formula, space group, case, method, remark, result, expt.
ordered W₀.₇₅Mo₀.₂₅S₂, "Imm2, no. 44", uniaxially strained by -1.5% along [100], GFN1-xTB (tight binding), -, volume 17.0 Å^3/atom, -
Ru₂PtNi, "P4/mmm, no. 123", -, RPBE, -, ΔH_f 0.12 eV per atom, -
TiTaVSi₆, "P2, no. 3", "ε = +3% along [010], all other strain components zero", r2SCAN, -, DOS within ~0.2 eV of E_F 0.307 states/eV per atom; elastic strain energy 16.16 meV atom⁻¹; uniaxial stress σ (positive in tension) 12.40 GPa, -
TaCrMoC3, P3m1, -, PBE, -, DOS within ~0.2 eV of E_F 0.462 states/eV per atom; spin polarization near E_F -0.10 %; largest local spin magnetic moment μ_spin 1.806 Bohr magnetons, -
CdZn₆O₇, "R3m, no. 160", -, PBEsol, -, crystallographic density D_x 5.935 g cm⁻³; nearest-neighbor distance averaged over all atoms 1.975 Å; unit-cell parameter a 3.250 Å; c 56.58 Å; Cd-site bond length averaged over the 4 nearest neighbours 2.157 Å, -
ordered W₀.₅Mo₀.₅O₃, "P4mm, no. 99", +1.5% (001) biaxial strain, PBE, -, unit-cell parameter a 5.411 Å; c 3.999 Å; crystallographic density D_x 5.329 g cm⁻³; nearest-neighbor distance averaged over all atoms 1.837 Å; first-shell O bond distance (max.) 1.933 Å; strain perpendicular to the (001) plane -1.637 %, -
C54 TiSi2, Fddd, -, PBE, -, volume 14.2 Å^3/atom, volume = 14.14 Å³/atom (diffraction)
PbHF, "F-43m, no. 216", -, PBEsol, without LO-TO splitting, highest Γ-point phonon frequency 637 cm-1, -